Computed values

r2SCAN+D3(BJ)-ATM gives InSbSe3 (space group P3m1) a calculated smallest direct gap of 0.764 eV. Measurements on InSbSe3 (Pnma) find a band gap of 0.92 eV (optical measurement).
HISS gives PbSn4S5 (space group I4) a calculated smallest direct gap of 0.583 eV and a hole mass (harmonic mean over directions) of 0.230 m_e.
HISS predicts that plumbic oxide (PbO2) (space group C2/m) has a calculated smallest direct gap of 1.512 eV.
PBEsol+D3(BJ)+SOC gives the (100) surface of NaBaAgSnSe4 (space group I-4) (14.8 Å film) a calculated smallest direct gap of 1.058 eV.